| Formula | Symmetry | Case | Method | Remark | Result | observed |
|---|---|---|---|---|---|---|
| tetragonal vanadium iridium silicide (V5IrSi2) | P-4m2, #115 | - | PBEsol | without LO-TO splitting | highest-frequency Γ mode without LO–TO splitting 394 cm⁻¹ | - |
| rhombohedral YNi4GaAl2 intermetallic | R-3m, #166 | - | LDA | - | near-Fermi-level density of states (DOS, window half-width ≈ 0.2 eV) 0.421 states/eV per atom | - |
| tetragonal CoNi2In intermetallic | P4/mmm, #123 | - | MS-B86bl | - | magnetic moment per atom 0.62 Bohr magnetons per atom | - |
| orthorhombic AgHgIS | Pmma, #51 | biaxial ε∥ = +1.6%, (001) plane | DSH | - | calculated minimum direct energy gap 2.812 eV | - |
| Ru2Cu7 | Immm | - | PBEsol | - | bulk modulus B 196 GPa | - |
| Tl2Cu2ZrSe4 | C2/m | - | r²SCAN | - | calculated minimum direct energy gap 0.264 eV | - |
| orthorhombic TaTiRu2 intermetallic | Pmma, #51 | biaxial ε∥ = +0.5%, (010) plane | PBEsol | - | mean atomic volume 15.1 Å^3/atom | - |
| monoclinic BrMnS2Sb | C2/m, #12 | biaxial ε∥ = -2%, (001) plane | r²SCAN | - | maximum distance from Sb to its first-shell neighbors 3.000 Å; lattice strain perpendicular to the (001) planes 1.696 % | - |
| tetragonal calcium titanate | I4/mcm, #140 | - | r2SCAN0 | - | calculated minimum direct energy gap 4.923 eV | CaTiO3 (orthorhombic perovskite, Pnma): smallest direct gap = 3.5 eV (Gamma-Gamma, approximate) |
| orthorhombic lead hafnium selenide (PbHfSe3) | Amm2, #38 | - | TASK | - | mh* (harmonic average over directions) 0.535 mₑ; median energy of optical transitions 4.447 eV | - |
| YPd2In3 | P6/mmm | - | PET-OMAD-S (machine-learned potential) | - | lowest optical phonon frequency at Γ (imaginary shown as negative) -48.20 cm⁻¹ | - |
| trigonal silver tin antimonide (AgSnSb) | P3m1, #156 | biaxial ε∥ = +0.5%, (0001) plane | r²SCAN | - | mean atomic volume 25.6 Å^3/atom | - |
| RbCdSbCl6 | P312 | -1.2% biaxial strain in the (0001) plane | HSE06 | - | lattice strain perpendicular to the (0001) planes 1.770 % | - |
| orthorhombic AlGa5P4Sb2 | Pmm2, #25 | - | HSE06 | - | calculated minimum direct energy gap 1.053 eV | - |
| Ta5Ag3 | Cmm2 | - | PBEsol | - | mean atomic volume 17.3 Å^3/atom | - |
| rhombohedral yttrium carbide (Y3C2) | R-3m, #166 | pressurized to 1.5 GPa | r²SCAN | - | lattice parameter a 3.610 Å; unit-cell parameter c 27.80 Å; calculated density 4.617 g/cm^3; average nearest-neighbour interatomic distance 2.425 Å; shortest C nearest-neighbour distance 2.376 Å; maximum distance from C to its first-shell neighbors 2.621 Å | - |
| IrSb | P63/mmc | - | PBEsol | - | E_form -0.19 eV/atom | - |
| orthorhombic Cl2CrO2Tl | Pmm2, #25 | ↑↓↑↓ spin stacking of (001) planes | r2SCAN+rVV10 | - | magnetic moment per atom 0.00 Bohr magnetons per atom | - |
| WS2 | P-6m2 | - | LC-ωPBE | - | calculated E_gap 5.86 eV | WS2 (P-6m2): optical gap = 1.97 eV (film, 1 layer, optical absorption edge) |
| monoclinic sodium palladium oxide (Na2PdO3) | C2/m, #12 | - | CAM-B3LYP | - | calculated minimum direct energy gap 6.134 eV | - |
| cubic PdAgZnAl intermetallic | F-43m, #216 | - | optB88-vdW | - | mean atomic volume 15.5 Å^3/atom | - |
| orthorhombic niobium monocarbide | Immm, #71 | in the NbB lattice | PET-OMat-S (machine-learned potential) | - | bulk modulus B 262 GPa | unstrained NbC (Fm-3m): bulk modulus = 300 GPa (ultrasonic) |
| tetragonal cesium gold iodide (Cs3Au2I) | P4/mmm, #123 | - | MACE-MPA-0+D3(BJ) (machine-learned potential) | - | Hill shear modulus 7.90 GPa; isotropic Young's modulus in the Voigt–Reuss–Hill (VRH) scheme 20.03 GPa; c11 25.74 GPa; c12 8.90 GPa; c13 9.54 GPa; c33 22.50 GPa | - |
| triclinic C6H11NO2 | P-1, #2 | +1.5% axial strain in the [010] direction | HSE06+BSE | doubtful: a label or description may not fit the structure that was computed | Eb (lowest direct exciton) 3.242 eV | - |